According to rev-vdW-DF2, CSiSnTi (Pmm2) has a ρ of 4.940 g/cc, a mean nearest-neighbour (NN) spacing of 2.145 Å, a lattice parameter a of 3.042 Å, a b of 3.187 Å, a c of 7.166 Å and an average of the 6 shortest interatomic distances from the Ti site of 2.867 Å.
According to PBE+D3, MgCl2 (P42/mnm) (+2% biaxial strain in the (001) plane) has an electron effective mass m* of 0.36 m_e.
At the HSE06 level, SiGe (P-6m2) shows a calculated min. direct gap of 1.074 eV.
At the PBEsol level, AgGaH$_6$K$_2$ (Fm$\bar{3}$m) (P = 9 GPa) shows a lattice parameter a of 7.421 Å, a ρ of 4.255 g/cc, a mean nearest-neighbour (NN) spacing of 1.982 Å, a smallest first-neighbour distance of hydrogen of 1.810 Å, a distance from H to its farthest first-shell neighbor of 1.900 Å and a change in cell volume of -12.20 %.
According to PBE+D3, AlGaN$_2$ (P3m1) (sheared by +1.5% between the [0001] and [1$\bar{1}$00] axes) has a calculated VBM–CBM gap of 2.57 eV.
Experiment gives unstrained CaF2 (fluorite, Fm-3m) a highest zone-centre phonon of 320 cm⁻¹ (Raman spectroscopy). At the PBEsol level, fluorite calcium fluoride (sheared by +2.25% between the [001] and [110] axes) (remark: without LO-TO splitting) shows a highest Γ-point phonon frequency of 322 cm⁻¹.
According to HSE06@PBE, Al$_2$AsSb (R3m) ((0001) in-plane biaxial strain of +0.75%) has a calculated VBM–CBM gap of 0.91 eV.
According to TPSS, AsInIr (F$\bar{4}$3m) has a cell volume per atom of 20.0 Å³ per atom.
At the MACE-MPA-0 (machine-learned potential) level, Mg$_4$O$_7$Zn$_3$ (C2/m) (C2/m-ordered, unlike-pair fraction 43%) shows an E$_{form}$ of -2.23 eV atom⁻¹.
According to optB88-vdW, Al$_4$AsIn$_2$N$_5$ (P3m1) (remark: doubtful: it includes the strain energy of another functional's geometry) has an E$_{form}$ of -0.95 eV atom⁻¹.
According to r2SCAN, CuFeSeTe (Pmm2) has a calculated VBM–CBM gap of 0.44 eV.
At the PBEsol level, Al$_2$InN$_3$ (Cc) ((001) in-plane biaxial strain of -2.25%) shows an electron effective mass m* of 0.24 m_e.
According to PBE, Ge$_2$HfO$_8$Zr (P2) ((100) in-plane biaxial strain of -1%) has a strain energy of 1.543 meV/atom and a mean in-plane normal stress in the tension-positive convention of -1.918 GPa.
According to HSE06, a 2D slab of S$_8$Sn$_2$TiZr (+1.5% equibiaxial in-plane strain) has a calculated min. direct gap of 1.069 eV.
According to PBE, Co$_3$NiSi$_4$ (R3) ((0001) in-plane biaxial strain of -3%) has a near-Fermi-level density of states (DOS, window half-width ≈ 0.2 eV) of 0.413 states/eV per atom and a mean in-plane normal stress in the tension-positive convention of -13.13 GPa.
As measured, PbS (Fm-3m) has a band gap of 0.41 eV (direct). According to RPBE, galena (PbS) (Fm-3m) has a calculated VBM–CBM gap of 0.69 eV.